Simulation summary

vdW-DF-cx predicts that tetragonal BaLaMn2S5 (barium lanthanum manganese sulfide) [P4/mmm] (-1.5% equibiaxial strain in (001)) has a mean density of states in a window of roughly ±0.2 eV centred on EF of 0.435 states/eV per atom, a spin polarization near EF of -17.00 % and a largest local magnetic moment (spin contribution) of 3.660 μ_B.
SevenNet-l3i5 (machine-learned potential) gives tetragonal CuBaPS4 [I-4] an average volume per atom of 26.8 Å3/atom.
GGA-PBEsol gives Hf3Nb3N4O6 [Amm2] a ΔHf of -2.34 eV per atom.
DFT-LDA gives TaV2MoO6 [R3] (+1.6% biaxial strain in the (0001) plane) (remark: doubtful: the cells may differ in a second way, such as a distortion that only some of them made, so their differences needn't come from the stated change) a net spin moment of 0.31 μ_B/atom.
HSE06+BSE gives orthorhombic selenium(IV) oxide [P212121] (pressure: 2 GPa) a lowest direct exciton binding energy of 0.925 eV, an energy of the lowest optically active exciton of 4.183 eV and a n at 589 nm including e–h interaction of 2.252. As measured, SeO2 (P42/mbc) at ambient pressure has a refractive index of 1.76 (at 589 nm).
SG4 gives orthorhombic SnPtS4 (tin platinum sulfide) [Imma] an average volume per atom of 21.8 Å3/atom.
r2SCAN0 gives monoclinic AuZnInSe3 (gold zinc indium selenide) [Cc] (P1 site ordering, fraction of unlike pairs = 71%) (remark: doubtful: it includes the strain energy of another functional's geometry) a total-energy difference E − E(ordered Cm) of -1.800 meV/atom.
HSE06 hybrid DFT gives tetragonal ordered BeS0.5Se0.5 [I-42d] an a of 4.997 Å, a c lattice constant of 9.987 Å, a calculated density of 3.438 g/cc, an average nearest-neighbor distance of 2.138 Å, a minimum first-shell coordination distance d_min of S of 2.112 Å and a d_max from S to its first coordination shell of 2.112 Å.
LDA+U predicts that trigonal YScCu2O4 (yttrium scandium copper oxide) [P-3m1] (remark: doubtful) has a directionally averaged hole effective mass (harmonic mean) of 3.813 mₑ.
v2-sregTM predicts that Hf2ZrO [Cc] (-0.5% biaxial strain in the (001) plane) has a calculated bandgap of 0.00 eV.
SOGGA gives tetragonal Ru6CoNi3 intermetallic [P4mm] a mean density of states in a window of roughly ±0.2 eV centred on EF of 1.313 states/eV per atom, a spin polarization near EF of -7.20 % and a largest local magnetic moment (spin contribution) of 0.899 μ_B.
rev-vdW-DF2 gives monoclinic ordered TiPtSe2.5Te1.5 [Pm] a mean bond length between the Ti site and its 8 nearest neighbours of 2.772 Å.
HLE17 predicts that monoclinic Cs4IrS4 (cesium iridium sulfide) [C2/m] (remark: not the ground state) has a largest local magnetic moment (spin contribution) of 1.437 μ_B.
HSE06 hybrid DFT predicts that tetragonal Cr8Ni intermetallic [I4/mmm] has a mean density of states in a window of roughly ±0.2 eV centred on EF of 0.680 states/eV per atom.
LC-ωPBE gives double perovskite tricalcium tungstate (+2.4% axial strain in the [100] direction) a calculated bandgap of 10.21 eV. When unstrained Ca3WO6 (P21/c) is measured, the band gap is 3.6 eV (powder, diffuse reflectance).
LDA+U predicts that hexagonal HoNi3B2 (holmium nickel boride) [P6/mmm] (remark: not the ground state; doubtful) has a mean density of states in a window of roughly ±0.2 eV centred on EF of 0.584 states/eV per atom.